DFT results

Formula  Symmetry  System  Functional  Remark  Result  experiment
Sc2InGaO6  R3, No. 146  biaxially strained by +1% in the (0001) plane  LDA  doubtful  direction-averaged hole mass mh (harmonic mean) 2.485 m0  -
LiTi3S6  P-3m1  -  GFN1-xTB (tight binding)  doubtful: it relaxed to a cell whose proportions differ from the given one's by over 8%  C33 83.15 GPa; C44 4.86 GPa; Poisson's ratio (Voigt–Reuss–Hill average) 0.328  -
TaCo3  R-3m, No. 166  uniaxial strain ∥ [0001]: +4.5%  MACE-MPA-0 (machine-learned potential)  -  strain energy 22.45 meV per atom; uniaxial tensile stress (negative in compression) 12.73 GPa  -
alpha-quartz SiO2  P3121  -2% biaxial strain in the (0001) plane  non-SCC DFTB (tight binding)  -  cell volume per atom 12 Å³/atom  unstrained SiO2 (P3121): volume = 12.56 Å³/atom (diffraction)
spinel cadmium thiochromite  Fd-3m, No. 227  -  RPBE  -  magnetization M 0.9 μB/atom  saturation moment per atom = 0.793 μB (spinel, single crystal, 4.2 K, vapor transport grown)
YInN2  R-3m  -  SCAN  -  electron band mass 0.20 m0  -
Al3B3N5Sb  Cm, No. 8  -  PET-MAD-S 1.6 (machine-learned potential)  -  cell volume per atom 11 Å³/atom  -
BAs  P63/mmc  -0.5% biaxial strain in the (0001) plane  r2SCAN+rVV10  -  cell length a 3.351 Å; c 7.511 Å; volumetric mass density 3.898 g/cm³; average nearest-neighbor distance 1.935 Å; distance from boron to the closest atom in its first coordination shell 1.935 Å; first-shell B bond distance (max.) 1.935 Å  unstrained BAs (zincblende, F-43m): density = 5.22 g/cm³ (300 K)
In3Ga4AlTe8  P3m1  -  PBE+D3(BJ)  doubtful: the gap is so narrow that the bands may be inverted  electron band mass 0.29 m0  -
calcium boride  Pm-3m, No. 221  -  PBEsol  -  bulk modulus K 153 GPa  bulk modulus = 170 GPa (powder, synchrotron XRD in a diamond anvil cell at room temperature)
Cu3GeO4  Cm, No. 8  -  rVV10  -  average Cu-site bond length (4 nearest neighbors) 2.057 Å  -
magnesium metasilicate  R3c, No. 161  uniaxial strain ∥ [0001]: +3%  HSE06@PBE  -  calculated bandgap 6.5 eV  unstrained MgSiO3 (enstatite, Pbca): band gap = 8.8 eV (300 K, normal-incidence specular reflectance)
CdB4Si  Pmmm, No. 47  -  r2SCAN+rVV10  -  DOS within ~0.2 eV of EF 0.189 states/eV per atom  -
TiCo  Pm-3m, No. 221  biaxially strained by +0.75% in the (001) plane  PBEsol  -  cell volume per atom 13 Å³/atom  -
wurtzite aluminum monophosphide  P6_3mc, No. 186  +2% biaxial strain parallel to (0001), zero out-of-plane strain  PBEsol  -  calculated bandgap 1.8 eV  unstrained AlP (zincblende, F-43m): band gap = 2.45 eV (298 K, indirect)
K2TaSbO6  P4/mmm, No. 123  uniaxial strain ∥ [110]: +3%, transverse dimensions constant  PBEsol  doubtful: the gap is so narrow that the bands may be inverted  electron band mass 0.21 m0  -
Cu3Se2  P-42_1m, No. 113  biaxially strained by +1% in the (001) plane  PBE  -  DOS within ~0.2 eV of EF 0.856 states/eV per atom; strain energy 0.884 meV per atom; direction-averaged in-plane stress σip (positive for tension) 0.745 GPa  -
Si2CGe  R3m, No. 160  uniaxial strain ∥ [0001]: +3%, transverse dimensions constant  GFN1-xTB (tight binding)  -  DOS at the Fermi level 0.141 states/eV per atom; strain energy 11.53 meV per atom; uniaxial tensile stress (negative in compression) 7.144 GPa  -
copper indium oxide  P3m1, No. 156  biaxially strained by -0.75% in the (0001) plane  PBE  -  DOS within ~0.2 eV of EF 0.449 states/eV per atom; mean Fermi velocity ⟨vF⟩ 1.861 10⁵ m/s; strain energy 0.873 meV per atom; direction-averaged in-plane stress σip (positive for tension) -1.310 GPa  -
Hf4Al3  P6/mmm, No. 191  -  revPBE  -  DOS within ~0.2 eV of EF 0.416 states/eV per atom  -
SnMgO2  P2_1/m, No. 11  biaxially strained by -1.5% in the (001) plane  PET-OMAD-S (machine-learned potential)  -  cell volume per atom 16 Å³/atom  -
Ca2MgH4Sb2O10  P-1, No. 2  -  MACE-MPA-0 (machine-learned potential)  -  lowest zone-centre optic mode frequency (negative when imaginary) 86.30 cm^-1  -
Sc3Al2InN6  C2/m, No. 12  -  PBEsol  -  cell volume per atom 11 Å³/atom  -
SnZnS2  P-6m2  -  HSE06@PBE  -  calculated smallest valence-to-conduction band gap at the same k-point 1.504 eV  -